r2SCAN run on ruthenium molybdenum nitride (RuMoN₂) in R3̄m finished: mass density = 9.451 g/cm3, mean nearest-neighbour (NN) spacing = 2.148 Å, cell parameter a = 3.183 Å, unit cell dimension c = 13.52 Å, average distance from the Ru site to its 6 nearest neighbors = 2.140 Å
PET-OMat-S (machine-learned potential) run on Cu-Al compound CuAl in Pm3̄m, at the lattice parameters of NiAl finished: B_0 = 186 GPa
SevenNet-l3i5 (machine-learned potential) run on Sc₄GaSeS₂ in P2/m finished: B_0 = 89 GPa
r2SCAN run on silver gold selenide (Ag₃AuSe₂) in R32 finished: formation energy per atom = -0.11 eV/atom; vs experiment: Ag3AuSe2 (I4132): formation enthalpy -77.17 kJ/mol (powder, 298.15 K, EMF of solid-state galvanic cells)
HSE06 run on Li₃CrO₃H₃ in R3 finished: mean atomic volume = 9.2 Å³ per atom
r2SCAN run on AgCuPS₄ in I4̄, (001) plane strained biaxially by -0.75% finished: mean atomic volume = 21.5 Å³ per atom
rev-vdW-DF2 run on In2Al2Ga2Te5Se in Cm, +1.5% uniaxial strain along [010] finished: mean atomic volume = 31.8 Å³ per atom
PBEsol run on Cu-Pt-Ni-Al compound CuPt₂NiAl₄ in Cmmm finished: mean atomic volume = 13.3 Å³ per atom
r2SCAN run on Au-Cu compound Au₇Cu₂ in C2/m finished: average distance from the Au site to its 12 nearest neighbors = 2.863 Å
PBEsol run on HoSb₂O₄Cl in P4/mmm finished: highest spin magnetic moment among all atomic sites = 3.820 μ_B
PET-OMAD-S+D3(BJ) (machine-learned potential) run on C₆H₁₆O₁₄ in P1̄ finished: mean atomic volume = 6.9 Å³ per atom; vs experiment: volume 7.50 Å³/atom (295 K, diffraction)
PBEsol run on iridium fluoride (IrF₄) in Fdd2, +1% biaxial strain parallel to (100), zero out-of-plane strain finished: density of electronic states g(E) within roughly 0.2 eV on either side of the Fermi level = 0.703 states/eV per atom, spin polarization near E_F = -89.42 %, highest spin magnetic moment among all atomic sites = 0.658 μ_B, total energy per atom referenced to zero strain = -0.049 meV atom⁻¹, average in-plane stress (σ_xx + σ_yy)/2 (tensile > 0) = 0.886 GPa
PBEsol run on beryllium selenide (BeSe₂) in Pnnm, under 2 GPa finished: cell parameter a = 4.811 Å, unit-cell edge length b = 5.831 Å, unit cell dimension c = 3.594 Å, mass density = 5.500 g/cm3, mean nearest-neighbour (NN) spacing = 2.393 Å, min. NN distance for Be = 2.399 Å
GW (G₀W₀@PBEsol) run on SbGa₃Se₄Te₂ in Cm finished: theoretical band gap E_g = 1.35 eV
PBEsol run on V-W-Pd compound V₆WPd in I4/mmm finished: B_0 = 223 GPa
v2-sregTM run on Mn2SiGe in P21 finished: net spin moment = 0.50 Bohr magnetons per atom; vs experiment: MnSi0.5Ge0.5 (alloy, B20 cubic chiral, P213): saturation moment per atom 0.5 μB (high-field magnetization)
PBEsol run on zirconium bismuth phosphide (Zr₃Bi₂P) in Cmcm finished: formation energy per atom = -0.74 eV/atom
optB86b-vdW run on Nb₃Hf₃GeSi₂ in P6̄2m (remark: doubtful: it includes the strain energy of another functional's geometry) finished: formation energy per atom = -0.50 eV/atom
r2SCAN run on CuAl₃P₂Te₂ in P4̄m2 finished: mean atomic volume = 23.7 Å³ per atom
PBEsol run on LiAgCrO4 in I-4, +3.6% uniaxial strain along [001] finished: median of the optical transition energies = 4.189 eV, total energy per atom referenced to zero strain = 1.368 meV atom⁻¹, σ (uniaxial, tension positive) = 0.902 GPa
HSE06 run on Ga₂Al₃AsSb₄ in Cm, uniaxial strain ∥ [010]: +1% finished: theoretical band gap E_g = 1.12 eV
r2SCAN run on Ti-Nb-Fe-Al compound Ti₂Nb₂FeAl₇ in Imm2 finished: density of electronic states g(E) within roughly 0.4 eV on either side of the Fermi level = 0.555 states/eV per atom
PBEsol run on Na2Ga2GeSn in P-6m2 finished: 589 nm reflectivity = 68.50 %, n(589 nm) = 2.818, imaginary part of the refractive index at 589 nm = 4.605, n(193 nm) = 0.509, imaginary part of the refractive index at 193 nm = 1.973
rVV10 run on VPt3S3Se5 in P3m1 finished: mean atomic volume = 20.9 Å³ per atom